Calculated properties

According to LDA, Al6Se5S (#156) (-1.5% biaxial strain in the (0001) plane) has an electron band mass of 0.51 m₀.

According to PBEsol+D3, LaRbSe2 (#166) (on the lattice of RbLaS2) has an electron band mass of 0.47 m₀.

According to PBEsol+D3, SOI2 (#11) (on the lattice of SOBr2) has an electron band mass of 1.29 m₀.

According to LDA, IFCl2 (#2) has an electron band mass of 0.76 m₀.

At the PBEsol level, NaLiV2Se3S (C2/m) (remark: doubtful: the gap is so narrow that the bands may be inverted) shows an electron band mass of 0.82 m₀.

At the PBEsol level, Al4Se4TeS (#25) shows an electron band mass of 0.31 m₀.

According to HSE06, Ba2Sc2O5 (P4/mmm) (at 3 GPa) has an electron band mass of 0.71 m₀.

According to TM, MgCd6ZnS8 (P-42m) (at 2 GPa) has an electron band mass of 0.17 m₀.

At the HSE06 level, cubic potassium hexabromotellurate(IV) (-2% uniaxial strain along [001]) shows an electron band mass of 0.40 m₀.

At the HSE06+D3 level, C4H10N2O4 (#19) (-1.5% biaxial strain in the (001) plane) shows an electron band mass of 3.05 m₀.

At the PBEsol level, CsGeO6Cl (#149) (+1.6% uniaxial strain along [11-20]) shows an electron band mass of 0.71 m₀.

According to rev-vdW-DF2, InAs7O12 (P1) (remark: doubtful) has an electron band mass of 1.66 m₀.

At the PBEsol level, SiGe (I-4) (remark: doubtful) shows an electron band mass of 0.26 m₀.

According to PBEsol, palmierite-type strontium orthovanadate (-1.5% biaxial strain in the (0001) plane) has an electron band mass of 2.00 m₀.

According to r2SCAN, Ag6SO6 (R-3) (remark: doubtful: the gap is so narrow that the bands may be inverted) has an electron band mass of 0.95 m₀.

At the TASK level, zinc telluride (ZnTe) (#181) (remark: doubtful) shows an electron band mass of 0.11 m₀. In experiments on ZnTe (F-43m), the electron mass is 0.13 m_e.